Simulation summary

PtPdNi2Ge4 (Pm, #6), +2% equibiaxial strain in (001)
functional: PBE
volume: 15.7 Å³ per atom

tantalum diarsenide (C2/m, #12), +0.8% equibiaxial strain in (010)
functional: PW91
volume: 18.6 Å³ per atom

Ruddlesden-Popper strontium orthostannate (I4/mmm, #139), +2% equibiaxial strain in (001)
functional: CHGNet 0.3.0 (machine-learned potential)
volume: 15.8 Å³ per atom

ordered Hf0.75Zr0.25O2 (P-42m, #111)
functional: PET-OMat-S+D3(BJ) (machine-learned potential)
volume: 11.1 Å³ per atom

CdHgZnSe3 (P3m1)
functional: PET-OMat-S+D3(BJ) (machine-learned potential)
volume: 26.9 Å³ per atom

silicon carbide (P3m1, #156)
functional: PBE
volume: 10.5 Å³ per atom
measured: SiC (R3m): volume 10.33 Å³/atom (diffraction)

FeTeSe (Pmn2_1, #31), +1.5% axial strain in the [010] direction
functional: PBE
volume: 19.6 Å³ per atom

BAlP2 (P-4m2, #115)
functional: SevenNet-l3i5 (machine-learned potential)
volume: 14.9 Å³ per atom

PbCdH4 (P4/mmm, #123), at p = 8 GPa
functional: PET-OMAD-S (machine-learned potential)
remark: doubtful: it relaxed to a cell whose proportions differ from the given one's by over 8%
volume: 10.7 Å³ per atom

YbHfWO6 (P4mm, #99)
functional: PBEsol
volume: 13.3 Å³ per atom

BaPbHfZrO6 (Pmmm, #47)
functional: optB88-vdW
volume: 14.8 Å³ per atom

ordered Ta0.75Nb0.25C (C2/m, #12), -0.5% axial strain in the [001] direction
functional: r2SCAN
volume: 11.1 Å³ per atom